Computed values

compound & symmetry & functional & result & expt. \\
\hline
Ca₃WO₆ (tricalcium tungstate) & P2₁/c, monoclinic & PBEsol & volume 13 Å^3/atom & volume = 12.91 Å³/atom (diffraction) \\
AgTaO3 & R3c & PBE & calculated E_gap 2.1 eV & - \\
alpha-SnSe & Pnma & AM05 & bulk modulus B_0 31 GPa & bulk modulus = 31.1 GPa (alpha-SnSe, GeS type, orthorhombic Pnma, synchrotron powder XRD in DAC) \\
orthorhombic osmium diboride & - & r2SCAN, at 300 K with vibrations & volume 9 Å^3/atom & volume = 9.18 Å³/atom (diffraction) \\